Calculated properties

According to r2SCAN+U, scaled to measurement, GaMg2CuS4 (I-42m) has a r2SCAN+U-derived photon energy of Mn(II) emission of 2.12 eV.
At the HSE06 level, Nd2O2S (P-3m1) (remark: 4f levels left out) shows a computed smallest direct gap of 4.49 eV and a computed band gap including spin-orbit coupling of 3.87 eV. When it is measured, the band gap is 4.28 eV (optical band gap).
At the r2SCAN level, Hf12Sc4N15F (Im-3m) (ISPIN = 1) shows a cell volume per atom of 11.6 Å3/atom.
According to HSE06, RuP3 (P-1) has a cell volume per atom of 15.0 Å3/atom.
At the HSE06 level, Be2Si2SbP3 (C2) shows a computed smallest direct gap of 1.47 eV and a computed band gap including spin-orbit coupling of 1.31 eV.
According to HSE06, ErNaP2S6 (P-1) (remark: 4f levels left out) has a computed smallest direct gap of 3.62 eV and a computed band gap including spin-orbit coupling of 3.57 eV.
According to the study of doping limits (r2SCAN+rVV10, against HSE06's band edges), YSb3S6 (P2_1/m) has an upper limit of the Fermi level under n-type doping, measured down from the CBM of 0.34 eV, a VBM-referenced Fermi energy at the hole-doping limit of 0.21 eV and a minimum of the electron and hole doping limits of 0.21 eV.
At the r2SCAN level, Zn as a dilute alloying solute in Ta3B2 (P4/mbm) shows a dissolution energy of zinc of 0.95 eV, a Zn solution enthalpy at saturation of 1.25 eV and a volume change per Zn solute atom of 9.0 Å³.
At the r2SCAN level, interstitial He in TaPd (P4/nmm) shows a change in total magnetization of the cell upon insertion of one He atom of 0.00 μB.
According to r2SCAN, the γ-TeO2(011) surface (remark: about 0.6 eV less on a face of like energy) has an electron affinity at the semilocal level of 2.90 eV and an ionisation potential from a semi-local functional of 6.39 eV.
At the an optimally tuned hybrid (PBE-based, with a spin-orbit correction) level, CuAlSeS (Cc) shows a computed smallest vertical gap minus fundamental gap at the optimally tuned hybrid level of 0.00 eV.
According to r2SCAN+rVV10, the Si23CSe48(10-1) surface (C2) has a surface energy per unit area of 0.14 J m-2.
According to HSE06, Hf3Sr2O8 (C2/m) has a computed smallest direct gap of 6.15 eV, a computed band gap including spin-orbit coupling of 5.95 eV, a mass per unit volume of 7.05 g/cm³ and a decomposition energy (negative if stable) of 46 meV per atom.
According to r2SCAN+rVV10, Ti4N5 (I4/m) has a cell volume per atom of 10.1 Å3/atom.
At the r2SCAN level, Eu3Ag2 (P4/mbm) shows a shear elastic modulus of 11 GPa and an E-modulus of 29 GPa.
According to r2SCAN+U, cubic double perovskite WZnBa2O6 has a shear elastic modulus of 62 GPa and an E-modulus of 162 GPa.
According to r2SCAN, the (211) surface of HfZn (Pm-3m) has a work function Φ of 3.89 eV.
At the PBE0 level, Sr24Ca7NiO32 (R3m) shows a computed bandgap of 4.88 eV.
According to the study of adsorption in HSE06 (starting from r2SCAN+rVV10's structures), the Tm10S19(001) surface (P4_2/n) has an energy of oxygen adsorption with the Heyd–Scuseria–Ernzerhof (HSE06) functional of 1.00 eV, an energy of sulfur adsorption with the Heyd–Scuseria–Ernzerhof (HSE06) functional of 0.37 eV and an oxygen adsorption energy minus sulfur adsorption energy with the HSE06 hybrid functional of 0.63 eV.
According to r2SCAN, AlGaAsP (I2_12_12_1) has a computed smallest direct gap of 1.86 eV.
According to HSE06+D3, NaZn2InTe4 (I-42m) has a computed smallest direct gap of 2.07 eV, a computed band gap including spin-orbit coupling of 1.76 eV, a mass per unit volume of 5.15 g/cm³ and a decomposition energy (negative if stable) of 75 meV per atom.
According to r2SCAN, Tl2Sc3Te6 (C2/m) has a bulk modulus K of 29 GPa.
At the r2SCAN level, TiRh36Sn23 (R3) shows a mass per unit volume of 10.13 g/cm³, a cohesive energy of 4.95 eV atom⁻¹ and a DOS at EF of 0.282 per eV per atom.
According to r2SCAN, Al5CuSe8 (F-43m) has an ε_elec from r2SCAN of 7.39.
At the the study of adsorption in HSE06+D4 (starting from r2SCAN's structures) level, the (0001) surface of Hf2Ta2Al3 (P6/mmm) shows a hydrogen adsorption energy E_ads at the HSE06-D4 level of -1.214 eV.
At the r2SCANh level, Sn8NiCd7Cu16S32 (Fmm2) shows a computed bandgap of 1.07 eV.
At the r2SCAN level, Tb2Pt9Ge3 (C2/c) (remark: 4f moments left out) shows a net magnetization of 0.00 μB per atom.
According to HSE06, chalcostibite CuSbS2 (Pnma) has a computed bandgap of 1.60 eV. When CuSbS2 (Pnma) is measured, the optical gap is 1.5 eV (surface oxidised to antimony oxide, optical measurements).
At the r2SCAN level, the AuPd2La(100) surface (Pmma) shows a work function Φ of 3.43 eV.
At the a search for hops corrected in HSE06 (with a learned potential, which alone relaxed some or all structures) level, TiGeO4 (Cmmm) (remark: here with no correction for the supercell's size) shows a HSE06 diffusion barrier for interstitial copper along the most favourable path of 0.201 eV.
At the r2SCAN level, Ti3HfSb2 (I4mm) shows an elongation of the equilibrium crystal shape of 1, a flatness of the crystal's equilibrium form of 1.138, an average surface energy of the equilibrium crystal shape of 1.37 J m-2, a formation energy E_f of 5 nm NPs of -0.331 eV atom⁻¹ and an equilibrium crystal shape (ECS) sphericity Ψ of 0.92.
According to HISS, BiGa32Al15O72 (P3) has a computed Eg (HISS) of 4.43 eV.